Computed values

Crystal & Symmetry & Case & expt. & Functional & Computed band gap [eV] \\
\hline
ZnCdSSe & Cm & +1% biaxial strain in the (001) plane & Cd0.5Zn0.5S0.5Se0.5 (wurtzite, P63mc): band gap = 2.45 eV (film, 300 K, optical transmission) & HSE06 hybrid DFT & 2.14 \\
Be2Al2Si2P5N & P1 & - & - & DD-r2SCANH & 1.85 \\
Ti$_2$HgI$_3$Br & Cm, No. 8 & - & - & HSEsol & 0.37 \\
Hf2SiGe & Pmn21 & - & - & HISS & 0.00 \\
Ba2La2O2S3 & C2/m & - & - & DSH+SOC & 3.90 \\
half-Heusler ZrRhSb & - & biaxially strained by +0.5% in the (110) plane & - & DD-RSH-CAM & 1.29 \\
intermetallic CaCuZn & Imma, No. 74 & - & - & DFT-LDA & 0.00 \\
Si$_3$GeN$_4$O$_2$ & P1, No. 1 & - & - & HSE06 hybrid DFT & 5.83 \\
calcium thallium bromide CaTl$_2$Br$_4$ & C2/m, No. 12 & - & - & HSE06 hybrid DFT & 4.03 \\
4H-stannic sulfide & P6$_3$mc, No. 186 & uniaxial [11$\bar{2}$0] strain of -3.6% & unstrained SnS2 (4-layer polytype, P63mc): band gap = 2.22 eV (optical absorption) & HSEsol & 1.78 \\
ScNbO4 & I41/a & on the lattice of YNbO4 & unstrained ScNbO4 (monoclinic wolframite-type, P2/c): band gap = 4.8 eV (powder, UV-vis diffuse reflectance) & r2SCANh & 4.69 \\
elemental ruthenium & R$\bar{3}$m, No. 166 & - & Ru (P63/mmc): band gap = 0 eV (a metal, no gap) & MS2 & 0.00 \\